DFT results

Task: estimate the HSEsol result for Al₂InGa₃N₃As₃ (P31m).
Answer: theoretical band gap 0.00 eV

Task: estimate the DFT-r2SCAN result for RhCu (P6̄m2) (remark: doubtful).
Answer: net magnetic moment 0.32 μB/atom

Task: estimate the DFT-PBEsol result for CuCrO2 (C2/m) (+1% biaxial strain in the (001) plane).
Answer: net magnetic moment 0.00 μB/atom

Experimentally, CrTe (P63/mmc) has a = 3.98, c = 6.21 Å (NiAs type (B8)).
Q: What does DFT-PBE give for NiAs-type CrTe (P63/mmc) (remark: not the ground state)?
A: The density is 6.676 g/cm³, the mean distance to the nearest neighbour is 2.825 Å, the lattice constant a is 4.147 Å, the lattice constant c is 6.000 Å and the mean distance from the Cr site to its 8 nearest neighbours is 2.869 Å.

Q: What does PBE+D3(BJ) give for W₃MoSe₈ (Imm2) (biaxially strained by -0.5% in the (001) plane)?
A: The hole mass (harmonic mean over directions) is 0.861 m_e, the energy relative to the unstrained cell is 0.500 meV/atom and the mean in-plane stress, positive in tension is -0.722 GPa.

Task: estimate the DFT-PBE result for Ba₂MnNiO₆ (P4/mmm).
Answer: formation energy -1.77 eV/atom

Q: What does PW91 give for TaMo (Cmmm) (biaxially strained by +2.25% in the (100) plane)?
A: The density of states within about 0.2 eV of the Fermi level is 0.753 states/eV per atom and the mean Fermi velocity is 6.329 10⁵ m/s.

In experiments on unstrained Ga2AsP (alloy, F-43m), the band gap is 2.0 eV (300 K).
Task: estimate the DFT-PBEsol result for Ga₂AsP (Cm) (+1% uniaxial strain parallel to [001]).
Answer: theoretical band gap 0.99 eV

Q: What does DFT-PBE give for MgV2O4 (Imma) (+4.5% shear strain between [100] and [001])?
A: The mean distance to the nearest neighbour is 1.939 Å, the shortest distance from V to its first shell of neighbours is 1.872 Å and the longest distance from V to its first shell of neighbours is 2.062 Å.

Q: What does DFT-PBEsol give for GaAlN₂ (R3m) (sheared by +2.25% between the [112̄0] and [11̄00] axes) (remark: without LO-TO splitting)?
A: The highest zone-center phonon frequency is 707 cm-1.

Q: What does DFT-PBE give for CdZn4Te5 (I-4m2)?
A: The theoretical band gap is 0.91 eV.

Q: What does DFT-r2SCAN give for a sheet of LaI2 (remark: without LO-TO splitting)?
A: The highest zone-center phonon frequency is 131 cm-1.

Task: estimate the r2SCAN+rVV10 result for Ga₄N₃P (P3m1).
Answer: density of states within about 0.2 eV of the Fermi level 0.051 states/eV per atom

Task: estimate the PBE+SOC result for antifluorite magnesium stannide.
Answer: density of states within about 0.2 eV of the Fermi level 0.095 states/eV per atom

Q: What does PET-OMAD-S (machine-learned potential) give for Sc₂InN₃ (Immm) (biaxially strained by -1.2% in the (001) plane)?
A: The lowest optical phonon at the zone centre (negative if imaginary) is 144.5 cm⁻¹.

Task: estimate the DFT-PBE result for Sr₃Pt₂O₇ (C2/m).
Answer: density of states within about 0.4 eV of the Fermi level 0.203 states/eV per atom

Experimentally, unstrained LiPt7 (Fm-3m) has a volume of 14.41 Å³/atom (diffraction).
Q: What does PET-OMat-S (machine-learned potential) give for LiPt₇ (Fm3̄m) (+0.8% uniaxial strain parallel to [110])?
A: The volume is 15.1 Å³/atom.

Task: estimate the DFT-PBEsol result for a free-standing 2D crystal of CdSnO₂ (remark: doubtful).
Answer: electron affinity 3.42 eV

Q: What does PET-OMat-S (machine-learned potential) give for tetragonal zirconium dioxide (biaxially strained by +3% in the (110) plane, cell otherwise fixed)?
A: The energy relative to the unstrained cell is 22.99 meV/atom and the mean in-plane stress, positive in tension is 9.684 GPa.

Task: estimate the DFT-PBEsol result for cesium hexabromoselenate (Fm3̄m) (+2.4% uniaxial strain parallel to [111]).
Answer: lattice constant a 10.73 Å, density 4.431 g/cm³, mean distance to the nearest neighbour 2.841 Å, shortest distance from Br to its first shell of neighbours 2.579 Å, longest distance from Br to its first shell of neighbours 2.579 Å and mean transverse strain -0.431 %

Task: estimate the DFT-PBEsol result for Sc₃AlN₄ (Cmmm) (biaxially strained by +1.6% in the (001) plane, cell otherwise fixed).
Answer: lowest optical phonon at the zone centre (negative if imaginary) 152.2 cm⁻¹

In experiments on ZnO (wurtzite, P63mc), the band gap is 3.2 eV.
Q: What does WC give for rock-salt ZnO (Fm-3m)?
A: The theoretical smallest direct gap is 2.544 eV.

Task: estimate the PBE+U result for FeZn3Cr8O16 (Pmm2).
Answer: formation energy -2.25 eV/atom

Q: What does DFT-r2SCAN give for LiNiRuO4 (P21)?
A: The largest spin moment on one atom is 1.850 μB.

Task: estimate the DFT-PBEsol result for TiMoCu2 (P4mm).
Answer: volume 13.7 Å³/atom

Q: What does DFT (LDA) give for a sheet of As2Se3 (+1.6% uniaxial strain along a shortest lattice vector, other dimensions held)?
A: The ionization energy is 5.47 eV.

Task: estimate the PBE+D3(BJ) result for SnGeSb4Te8 (Cm) (-1.5% biaxial strain in the (100) plane).
Answer: volume 30.6 Å³/atom

When VN (Fm-3m) is measured, the volume is 8.82 Å³/atom (293 K, diffraction).
Task: estimate the DFT-PBEsol result for vanadium nitride (Fm3̄m).
Answer: volume 8.4 Å³/atom

Task: estimate the DFT-PBE result for Bi₂GaInO₆ (P6̄m2).
Answer: theoretical band gap 1.23 eV

Q: What does DFT-r2SCAN give for TaNb₂P₃ (I4/mmm)?
A: The theoretical band gap is 0.00 eV.

Q: What does DFT-PBEsol give for Fe₃Co₂ (Fmmm) (biaxially strained by -2% in the (100) plane)?
A: The volume is 10.7 Å³/atom.

Q: What does ADP (force field) give for hcp copper?
A: The lowest optical phonon at the zone centre (negative if imaginary) is 112.4 cm⁻¹.